With PET-OMat-S+D3(BJ) (machine-learned potential), we obtain for MoWS2Se2 (P-6m2) (remark: without LO-TO splitting) a maximum zone-center phonon frequency (no LO-TO splitting) of 420 cm^-1.
With MS2, we obtain for Hf2NS (P4/mmm) a cell volume per atom of 14.1 Å³ per atom.
With DFT-PBE, we obtain for Mo2W2Nb (Fmmm) (+2% uniaxial strain along [100]) a longest center-to-vertex distance in the W coordination polyhedron of 3.255 Å and a mean transverse strain ε_trans of -0.529 %.
With DFT-PBEsol, we obtain for a sheet of Mg2H2O3 (+0.75% biaxial strain in its plane) an electron affinity (EA) of 1.03 eV.
With DFT-PBE, we obtain for Sc3YLa2O9 (P4/mmm) a cell volume per atom of 13.3 Å³ per atom.
Calculations on BaSbCl (Cc) (+0.5% uniaxial strain along [010]) with DFT-PBE yield a cell length a of 9.781 Å, a b of 5.323 Å, a cell length c of 10.01 Å, a D_calc of 4.274 g/cm3, an average nearest-neighbor distance of 2.986 Å and a minimum first-shell distance around Ba of 3.321 Å.
Calculations on HfTiO4 (Pmc21) (-1.5% biaxial strain in the (100) plane) with DFT-PBEsol yield a cell volume per atom of 17.8 Å³ per atom.
Calculations on Ba2ScNbO6 (Pmm2) with DFT-r2SCAN yield a computed band gap of 1.45 eV.
With DFT-PBE, we obtain for GeSi3O8 (Cmmm) (+3% biaxial strain in the (010) plane) a cell length a of 6.231 Å, a b of 6.053 Å, a cell length c of 5.659 Å, a D_calc of 4.433 g/cm3, an average nearest-neighbor distance of 1.824 Å and a minimum first-shell distance around Ge of 1.913 Å.
With MACE-MPA-0 (machine-learned potential), we obtain for a nanosheet of VTe2 (on the lattice of TaTe2) (remark: without LO-TO splitting) a maximum zone-center phonon frequency (no LO-TO splitting) of 227 cm^-1.
Calculations on a nanosheet of TiSSe with DFT-PBE yield a computed band gap of 0.56 eV.
Calculations on scheelite VLuO4 with PBEsol+U yield a computed band gap of 2.72 eV. When VLuO4 (I41/amd) is measured, the band gap is 3.8 eV (single crystal).
Calculations on TaBiBa2O6 (P4/mmm) (at 5 GPa) with PET-OMat-S (machine-learned potential) yield a cell volume per atom of 15.7 Å³ per atom.
With DFT (LDA), we obtain for NbTiS3Te (P3m1) (on the lattice of TiReS3Te) a computed band gap of 0.00 eV.
Calculations on alpha-InCuSe2 with SevenNet-0 (machine-learned potential) yield a cell volume per atom of 25.4 Å³ per atom. In the lab, it shows a volume of 24.24 Å³/atom (diffraction).
With PBE+D3(BJ), we obtain for Sc2TeSe (P3m1) (-0.8% biaxial strain in the (0001) plane) an elastic strain energy of 0.966 meV per atom and a half-trace of the in-plane stress tensor (compression negative) of -0.766 GPa.
With DFT-PBEsol, we obtain for SnMg5CaGeO2 (Amm2) (remark: without LO-TO splitting) a maximum zone-center phonon frequency (no LO-TO splitting) of 417 cm^-1.
Calculations on ZnO (P42/mnm) with PBE+D3(BJ) yield a D_calc of 5.354 g/cm3, an average nearest-neighbor distance of 1.953 Å, a cell length a of 5.552 Å, a cell length c of 3.275 Å and a shortest Zn nearest-neighbor distance of 1.953 Å. As measured, ZnO (zincite, P63mc) has a density of 5.61 g/cm³.
With DFT-PBE, we obtain for CdPt2YP (P4/nmm) (on the lattice of YPt2InP) a density of states within about 0.2 eV of the Fermi energy of 0.474 states/eV per atom.
With DFT-PBE, we obtain for a sheet of WO2 an average in-plane Young's modulus of the sheet of 239.2 N/m.
With optB88-vdW, we obtain for delta′-Ti2N (I41/amd) (-1.5% biaxial strain in the (001) plane) (remark: doubtful: it includes the strain energy of another functional's geometry) an elastic strain energy of 22.11 meV per atom.
With PET-OMat-S (machine-learned potential), we obtain for NbTaTi2O8 (Pm) (+2.4% biaxial strain in the (100) plane) an elastic strain energy of 10.61 meV per atom and a half-trace of the in-plane stress tensor (compression negative) of 6.056 GPa.
Calculations on Sc2In3AlN6 (Pm) (+2% uniaxial strain along [100]) with DFT-r2SCAN yield a cell length a of 5.630 Å, a b of 3.188 Å, a cell length c of 7.822 Å, a D_calc of 6.451 g/cm3, an average nearest-neighbor distance of 2.219 Å and a minimum first-shell distance around N of 2.142 Å.
Calculations on hcp Nb with DFT-PBEsol yield a D_calc of 8.592 g/cm3, an average nearest-neighbor distance of 2.831 Å, a cell length a of 2.831 Å, a cell length c of 5.174 Å and a shortest Nb nearest-neighbor distance of 2.831 Å. Experiment gives Nb (cubic, Im-3m) a density of 8.57 g/cm³ (298 K).
Calculations on CuAgBr2 (P3m1) (+0.5% biaxial strain in the (0001) plane) with DFT-PBE yield an orientationally averaged effective hole mass (harmonic average) of 0.534 m_0, an elastic strain energy of 0.142 meV per atom and a half-trace of the in-plane stress tensor (compression negative) of 0.191 GPa.
Calculations on FeTeS (P21/c) (+2% uniaxial strain along [010], other dimensions held) with DFT-PBE (remark: doubtful) yield a density of states within about 0.4 eV of the Fermi energy of 0.577 states/eV per atom.
With DFT-PBEsol, we obtain for a nanosheet of Al2BN3 (+1% biaxial strain in its plane) an elastic strain energy of 5.496 meV per atom and an average in-plane stress σ2D (+ tensile, − compressive) of 2.396 N/m.
With MACE-MPA-0 (machine-learned potential), we obtain for Sn13Si3 (P3m1) a ΔEf of 0.09 eV atom⁻¹.
Calculations on ScInN2 (P-4m2) with DFT-PBEsol yield an electron effective mass of 0.27 m_0.
With WC, we obtain for TlRbTe2 (P63/mmc) (on the lattice of RbBiTe2) (remark: doubtful) a density of states within about 0.2 eV of the Fermi energy of 0.305 states/eV per atom.
Calculations on SrMgF4 (P4/mmm) with r2SCAN+D3(BJ) (remark: doubtful: it includes the strain energy of another functional's geometry) yield a ΔEf of -3.86 eV atom⁻¹.
Calculations on GaInN2 (P-4m2) (+1% biaxial strain in the (001) plane) with DFT-PBEsol yield a lowest zone-centre optic mode frequency (negative when imaginary) of 147.7 cm^-1.